compound & space group & case & functional & atomic volume [Å³ per atom] & expt. \\
\hline
LiMn3Nb8O16 & P3m1 & - & DFT-r2SCAN & 12.3 & - \\
Pd6AsS & P21/m & - & DFT-HSE06 & 15.3 & - \\
Mg5SeS4 & R3m & - & HSE06+D3 & 17.3 & - \\
Cs3La6Sb3TeS5 & P31m & - & r2SCAN+rVV10 & 34.5 & - \\
BiIn2AsS2 & P3m1 & - & rev-vdW-DF2 & 28.1 & - \\
Y2Be2SiO7 & P21 & - & DFT-r2SCAN & 10.6 & Y2Be2SiO7 (P-421m): volume 10.50 Å³/atom (diffraction) \\
tantalum tungsten germanide (Ta7WGe16) & P222 & - & DFT-r2SCAN & 16.2 & - \\
Hf4Zr15N20 & P-3m1 & - & DFT-r2SCAN & 12.2 & - \\
GeO2 & Pnma & - & DFT-r2SCAN & 10.1 & GeO2 (P42/mnm): volume 9.22 Å³/atom (diffraction) \\
barium copper titanium sulfide (BaCu2TiS4) & Pbcm & - & r2SCAN+rVV10 & 21.7 & - \\
beryllium aluminum nitride (Be3AlN3) & R-3 & - & DFT-r2SCAN & 7.3 & - \\
BeSe (beryllium selenide) & R3m & - & DFT-r2SCAN & 17.2 & - \\
Gd7HfV7SiO32 & Fmm2 & - & DFT-HSE06 & 13.3 & - \\
Rb3MoO5 & I4/mcm & - & r2SCAN+U & 20.3 & - \\
chromium platinum nitride (Cr2Pt2N) & P63/mmc & - & DFT-PBEsol & 11.4 & - \\
PdSn2 & I41/acd & - & DFT-r2SCAN & 21.8 & volume 21.37 Å³/atom (diffraction) \\
LaSI (lanthanum sulfide iodide) & Pmmn & spin polarization neglected & r2SCAN+rVV10 & 38.8 & - \\
NdMo2Fe10 & Immm & - & DFT-r2SCAN & 13.9 & - \\
titanium aluminum silicide (Ti5Al4Si) & P4/m & - & DFT-r2SCAN & 15.6 & - \\
FeB-type thorium monosilicide & - & - & r2SCAN+rVV10 & 24.2 & volume 24.08 Å³/atom (diffraction) \\
TiNiPd2 intermetallic & P4/mmm & - & DFT-r2SCAN & 13.7 & - \\
Ba4Zr27InPb4 intermetallic & P4/mmm & - & DFT-r2SCAN & 26.9 & - \\
sodalite-type tetracalcium trialuminate & - & - & DFT-r2SCAN & 14.8 & volume 15.12 Å³/atom (diffraction) \\
CsCl-type CoSi & Pm-3m & - & DFT-r2SCAN & 10.6 & - \\
Zn7PdSb16F64 & C2/m & - & rev-vdW-DF2 & 14.9 & - \\
CuAl3O6 & R3 & - & DFT-r2SCAN & 8.7 & - \\
titanium tin tantalum oxide (Ti3Sn8TaO16) & C222 & - & r2SCAN+U & 15.8 & - \\
K5Ti3ON5 & Ima2 & - & DFT-r2SCAN & 18.8 & - \\
Ti2NbAu2 intermetallic & I4/mmm & - & optB86b-vdW & 16.9 & - \\
Rb4HfO2(O2)2 & P21212 & - & HSEsol & 19.1 & - \\
rubidium copper protactinium sulfide (RbCu2PaS4) & C2/m & - & DFT-r2SCAN & 24.3 & - \\
platinum tin selenide (Pt3Sn4Se4) & P1 & - & DFT-r2SCAN & 22.8 & - \\